Formula  Space group  Case  Functional  Result  observed
InAlNSb  P3m1  -  vdW-DF  DOS within ~0.2 eV of E<sub>F</sub> 0.215 states/eV per atom  -
AgZr<sub>2</sub>  I4/mmm  -  PBE  DOS within ~0.2 eV of E<sub>F</sub> 0.629 states/eV per atom  -
Heusler MnPd<sub>2</sub>Sb  -  -0.8% uniaxial strain along [001]  r2SCAN+rVV10  DOS within ~0.2 eV of E<sub>F</sub> 0.333 states/eV per atom; average v<sub>F</sub> 6.602 10⁵ m/s; spin polarization near E<sub>F</sub> -6.15 %; maximum local spin moment 4.182 Bohr magnetons  unstrained MnPd2Sb (Fm-3m): ordered moment 4.4 μB (for Mn, magnetic and neutron diffraction study)
MnFePBr  -  2D form  PBE  DOS within ~0.2 eV of E<sub>F</sub> 0.606 states/eV per atom; spin polarization near E<sub>F</sub> 57.87 %; maximum local spin moment 2.384 Bohr magnetons  -
Cr2NbMoN4  P3m1  +1.5% biaxial strain in the (0001) plane  vdW-DF-C09  DOS within ~0.2 eV of E<sub>F</sub> 0.503 states/eV per atom  -
NiS  R3m  on the lattice of NiSe  r²SCAN  DOS within ~0.2 eV of E<sub>F</sub> 0.607 states/eV per atom  -
ReMn<sub>5</sub>Pt<sub>2</sub>  P4/mmm  +1.5% biaxial strain in the (001) plane  PBE  DOS within ~0.2 eV of E<sub>F</sub> 0.902 states/eV per atom; spin polarization near E<sub>F</sub> -7.55 %; maximum local spin moment 3.240 Bohr magnetons; elastic strain energy 5.899 meV atom⁻¹  -
NbMo<sub>3</sub>  P2/m  -  SCAN  DOS within ~0.2 eV of E<sub>F</sub> 0.471 states/eV per atom; average v<sub>F</sub> 7.667 10⁵ m/s  -
PdNiIn<sub>2</sub>Sn<sub>4</sub>  P-3m1  -  PBEsol  DOS within ~0.2 eV of E<sub>F</sub> 0.416 states/eV per atom  -
Ru<sub>2</sub>RhNiAl<sub>4</sub>  R-3m  -  PBE  DOS within ~0.2 eV of E<sub>F</sub> 0.194 states/eV per atom  -
anti-CdI2-type Ag<sub>2</sub>O  -  +3% biaxial strain in the (0001) plane  PBEsol  DOS within ~0.2 eV of E<sub>F</sub> 0.587 states/eV per atom; average v<sub>F</sub> 4.067 10⁵ m/s; elastic strain energy 5.330 meV atom⁻¹; average in-plane stress (σ<sub>xx</sub> + σ<sub>yy</sub>)/2 (tensile > 0) 2.107 GPa  -
ordered Ta<sub>0.5</sub>Nb<sub>0.5</sub>C  P-6m2  +2.4% biaxial strain in the (10-10) plane, other dimensions held  PBE  DOS within ~0.2 eV of E<sub>F</sub> 0.222 states/eV per atom; elastic strain energy 28.35 meV atom⁻¹; average in-plane stress (σ<sub>xx</sub> + σ<sub>yy</sub>)/2 (tensile > 0) 16.37 GPa  -
ScP<sub>2</sub>S<sub>4</sub>I  P4/mmm  at 1.5 GPa  SCAN  DOS within ~0.2 eV of E<sub>F</sub> 0.261 states/eV per atom  -
NbMoRhCo  Pmmm  at 7.5 GPa  r²SCAN  DOS within ~0.2 eV of E<sub>F</sub> 0.795 states/eV per atom; average v<sub>F</sub> 5.316 10⁵ m/s  -
LaTiO<sub>2</sub>S  P4/mmm  -  vdW-DF-C09  DOS within ~0.2 eV of E<sub>F</sub> 0.381 states/eV per atom  -
CaAu<sub>2</sub>Cd  Fm-3m  on the lattice of CaPd2Cd  optB88-vdW  DOS within ~0.2 eV of E<sub>F</sub> 0.373 states/eV per atom; average v<sub>F</sub> 9.565 10⁵ m/s  -
fcc Ni  -  -  LDA  DOS within ~0.2 eV of E<sub>F</sub> 1.618 states/eV per atom; average v<sub>F</sub> 2.943 10⁵ m/s; spin polarization near E<sub>F</sub> -79.15 %; maximum local spin moment 0.612 Bohr magnetons  ordered moment 0.6 μB (fcc, for Ni, 0 K, neutron diffraction)
delta′-NbN  P63/mmc  -  LDA  DOS within ~0.2 eV of E<sub>F</sub> 0.304 states/eV per atom; arithmetic mean of the Voigt and Reuss shear moduli 201.3 GPa; VRH Young's modulus 506.1 GPa; energy per atom referenced to the I41md structure 116.9 meV atom⁻¹  NbN (hexagonal epsilon, P63/mmc): shear modulus 201 GPa (ceramic, 300 K, ultrasonic measurements); NbN (ε, hexagonal, P63/mmc): Young's modulus 480 GPa
Ni<sub>2</sub>AuSn  Cmcm  -  PW91  DOS within ~0.2 eV of E<sub>F</sub> 0.524 states/eV per atom  -
γ-Nb4N3  I4/mmm  at 4 GPa  PBEsol  DOS within ~0.2 eV of E<sub>F</sub> 0.394 states/eV per atom  -
CdGePAs  R3m  at 2 GPa  PBE+D3  DOS within ~0.2 eV of E<sub>F</sub> 0.198 states/eV per atom; average v<sub>F</sub> 3.865 10⁵ m/s  -
RuSi2  Fm-3m  on the lattice of NiSi2  PBE  DOS within ~0.2 eV of E<sub>F</sub> 0.641 states/eV per atom; average v<sub>F</sub> 6.175 10⁵ m/s  -
Mn<sub>2</sub>NiZn  P4/mmm  -  r²SCAN  DOS within ~0.2 eV of E<sub>F</sub> 0.532 states/eV per atom; average v<sub>F</sub> 4.792 10⁵ m/s; spin polarization near E<sub>F</sub> -41.77 %; maximum local spin moment 3.715 Bohr magnetons  -
TiTa2Nb2Ru5  P4/mmm  -1.5% biaxial strain in the (001) plane  r²SCAN  DOS within ~0.2 eV of E<sub>F</sub> 0.787 states/eV per atom; elastic strain energy 8.871 meV atom⁻¹; average in-plane stress (σ<sub>xx</sub> + σ<sub>yy</sub>)/2 (tensile > 0) -6.147 GPa  -